Calculations on monoclinic NaICl2 (C2/c) (+1% biaxial strain in the (001) plane) with PBE0 yield a calculated Eg of 3.44 eV.

Calculations on Co2AlSi (P4/mmm) with HSE12s (remark: without LO-TO splitting) yield a maximum zone-center phonon frequency (no LO-TO splitting) of 375 1/cm.

With SCAN+rVV10, we obtain for wurtzite indium monoarsenide an average volume per atom of 28.1 Å³/atom. Measurements on InAs (F-43m) find a volume of 27.79 Å³/atom (diffraction).

Calculations on monoclinic ZnAl2GeN4 (Pm) with PET-MAD-S 1.6+D3(BJ) (machine-learned potential) (remark: without LO-TO splitting) yield a maximum zone-center phonon frequency (no LO-TO splitting) of 832 1/cm.

With DFT-HSE06, we obtain for orthorhombic Mg2CdSc6Zn3 (Cmmm) an average volume per atom of 20.8 Å³/atom.

With DFT-HSE06, we obtain for orthorhombic ordered Mg0.5Hg0.5Se (Pmn21) a calculated Eg of 1.29 eV.

Calculations on tetragonal ordered Mg0.25Cd0.25Zn0.5 (I4/mmm) with HSE12 yield an average volume per atom of 18.3 Å³/atom.

Calculations on CdZn3Se3Te (P3m1) with r2SCAN+D4 (remark: doubtful: the gap is so narrow that the bands may be inverted) yield a mh* (harmonic average over directions) of 0.272 m₀.

Calculations on monoclinic Sr3Ca3GeO8 (C2/m) with SG4 yield a calculated minimum vertical band gap of 2.209 eV.

Calculations on monoclinic ordered In0.5Ga0.5Al2N2P (Cm) with DFT-r2SCAN yield a formation enthalpy of -0.64 eV per atom.

With DFT-r2SCAN, we obtain for Hf2GaN (R3m) (at 7.5 GPa) a room-temperature resistivity of 20.9 μΩ·cm.

Calculations on tetragonal Cs2SnCl4Br2 (I4/mmm) with DFT-HSE06 yield an average volume per atom of 35.3 Å³/atom.

Calculations on KAg3ZrSe4 (P-43m) with DFT-HSE06 (remark: without LO-TO splitting) yield a maximum zone-center phonon frequency (no LO-TO splitting) of 283 1/cm.

Calculations on trigonal vanadium hemicarbide (P-31m) with DFT-HSE06 (remark: without LO-TO splitting) yield a maximum zone-center phonon frequency (no LO-TO splitting) of 724 1/cm.

With DFT-r2SCAN, we obtain for tetragonal AgZn2AlO4 (I-42m) a ρ_calc of 5.648 g/cm^3, an avg. NN distance rNN of 1.891 Å, a unit-cell parameter a of 4.817 Å, a unit-cell parameter c of 8.353 Å and an avg. distance from O to its 4 NNs of 2.015 Å.

With DFT-PBEsol, we obtain for orthorhombic GaBAsSb (Pmm2) a polycrystalline transverse sound velocity of 2.981 km s⁻¹ and a Debye temperature derived from elastic moduli of 360.9 K.

Calculations on Pb4Br4I3Cl (Cm) with DFT (LDA) yield a calculated Eg of 2.29 eV.

Calculations on monoclinic Fr2Ga2Bi2O (C2/m) with BEEF-vdW yield a softest optical mode frequency at q = 0 (negative if unstable) of 32.21 1/cm.

With HISS, we obtain for cubic copper(I) tetracyanoborate (P-43m) (-1.6% biaxial strain in the (001) plane) a calculated minimum vertical band gap of 5.615 eV.

Calculations on monoclinic Ti2TaSi3 (P2/m) with MACE-MPA-0 (machine-learned potential) (remark: without LO-TO splitting) yield a maximum zone-center phonon frequency (no LO-TO splitting) of 339 1/cm.

With SCAN, we obtain for tetragonal HfNbAg (P4/nmm) an average volume per atom of 18.5 Å³/atom.

Calculations on MAX-phase V2CGe (at 3 GPa) with DFT-PBEsol yield an average volume per atom of 11.4 Å³/atom.

With SevenNet-l3i5 (machine-learned potential), we obtain for monoclinic Mn2BiSe (C2/m) a highest zone-center phonon frequency of the computed cell of 172.4 1/cm.

With r2SCAN+rVV10, we obtain for wolframite-type nickel tungsten oxide (-3% biaxial strain in the (100) plane) (remark: not the ground state) a net magnetic moment μ of 0.33 μB/atom.